GeSSe, two-dimensional (2D) nanosheet by HSE06 → calculated band gap 0.76 eV
Al4PAs2Sb [Pmm2, no. 25] by HSE06@PBE → calculated band gap 1.30 eV
WSSe [P-6m2, no. 187] by GW (G₀W₀@PBE) → calculated band gap 1.20 eV [experiment: WSSe (P3m1): optical gap = 1.89 eV (film, 1 layer, 4 K, reflectance contrast and photoluminescence)]
B6P5N [Cm, no. 8] by HSE06@PBE → calculated band gap 2.03 eV
MgZnO2 [Pmmn, no. 59], ε_biax = +2% in the (010) plane by HSE06@PBE → calculated band gap 4.03 eV [experiment: Mg0.5Zn0.5O (alloy): band gap = 4.5 eV (film)]
WMoO6 [P4/n], +1.5% biaxial strain in the (001) plane by PBEsol (remark: doubtful: the gap is so narrow that the bands may be crossed or inverted) → calculated band gap 0.14 eV
Ba3Zr2HfO9 [P-3m1, no. 164] by HSE06@PBE → calculated band gap 5.09 eV
half-Heusler YPdBi [F-43m, no. 216] by r2SCAN (remark: doubtful: the gap is so narrow that the bands may be crossed or inverted) → calculated band gap 0.14 eV [experiment: band gap = 0.1 eV (4.6 K, scanning tunnelling spectroscopy)]
Y3GeN3O2 [Fmm2, no. 42] by r2SCAN → calculated band gap 2.72 eV
rhombohedral BaTiO3, under 12 GPa pressure by HSE03 → calculated band gap 3.24 eV [experiment: BaTiO3 (P4mm) at ambient pressure: band gap = 3.25 eV]
CaBe2CS [P3m1, no. 156], ε_biax = +3.6% in the (0001) plane by PBE0@PBE → calculated band gap 2.93 eV
Co2Si [P63/mmc], at 6 GPa by r²SCAN+rVV10 → calculated band gap 0.00 eV [experiment: Co2Si (Pnma) at ambient pressure: band gap = 0 eV (metallic, no gap)]
WMo3S8 [Cm], +1.5% uniaxial strain along [001] by HSE03 → calculated band gap 1.15 eV
wurtzite AlN [P63mc] by PBE0 → calculated band gap 6.28 eV [experiment: band gap = 6.0 eV (wurtzite, 300 K)]
beta-GaN by PBEsol → calculated band gap 1.73 eV [experiment: band gap = 3.3 eV (zincblende, low temperature)]
BaSrZr2O6 [Amm2, no. 38], +2.25% [100]/[010] shear strain by PBE → calculated band gap 3.26 eV
YAl4BN6 [P3m1] by HSE06@PBE → calculated band gap 3.15 eV
In2Si2O7 [C2/m], -2.4% uniaxial strain along [100] by HSE06@PBE → calculated band gap 4.71 eV
Pt4Tl2Bi3I3, sheet by GLLB-SC → calculated band gap 2.01 eV
TaNb2AsO10 [Pm, no. 6], under 2.5 GPa pressure by PBEsol → calculated band gap 1.38 eV
Ba2SnTiO6 [Amm2, no. 38] by HSE06 → calculated band gap 3.70 eV
ZnGePAs [I212121, no. 24], +2% [010] uniaxial strain by HSE06@PBE → calculated band gap 1.20 eV
2H-SiC [P63mc] by PBE0@PBE → calculated band gap 3.81 eV [experiment: band gap = 3.2 eV (2H)]
L10 PdMn [P4/mmm] by r²SCAN+rVV10 (remark: not the ground state) → calculated band gap 0.00 eV
La2AuAgAl6 [P4mm, no. 99], +2% [010] uniaxial strain by PBE → calculated band gap 0.00 eV
ZrNb5N6 [P-6m2, no. 187] by optB88-vdW → calculated band gap 0.00 eV
AlBO3 [R-3c, no. 167], in the GaBO3 lattice by AM05 → calculated band gap 5.22 eV
W2S3Se [P-3m1, no. 164] by revPBE → calculated band gap 0.85 eV
LuScSi2O7 [C2/m, no. 12], C2 chemical order, 67% hetero-pairs by HSE06 (remark: doubtful: a label or description may not fit the structure that was computed) → calculated band gap 6.61 eV
Ru2PtAgAl [I4mm, no. 107], +4.5% [110] uniaxial strain by WC → calculated band gap 0.00 eV
InOBr [Pmmn], +4.5% uniaxial strain along [010] by HSE06@PBE → calculated band gap 2.84 eV
Sc3Ga2N5 [I4/mmm, no. 139], in the Sc3Al2N5 lattice by PBEsol → calculated band gap 0.24 eV